Computed values

CsCl-type TaMo; SevenNet-l3i5 (machine-learned potential); average volume per atom 17 Å³/atom
Co3CuTe4 in P2/m; MACE-MPA-0 (machine-learned potential); average volume per atom 19 Å³/atom
Na2NiCr3O8 in R-3m; PBE+U; average volume per atom 12 Å³/atom
Hf2VN3 in Immm, non-spin-polarized; PBEsol; average volume per atom 11 Å³/atom
Hf2ZrTi2N5 in Cm; PET-OMat-S (machine-learned potential); average volume per atom 11 Å³/atom
iridium monosilicide (IrSi) in Pm-3m; r2SCAN; average volume per atom 13 Å³/atom [observed: IrSi (Pnma): volume = 13.99 Å³/atom (diffraction)]
Ti3NiSi4 in Pmm2, at 16 GPa; PBE; average volume per atom 13 Å³/atom
MnFeNi4Pt2 in P-4m2; PBE; average volume per atom 13 Å³/atom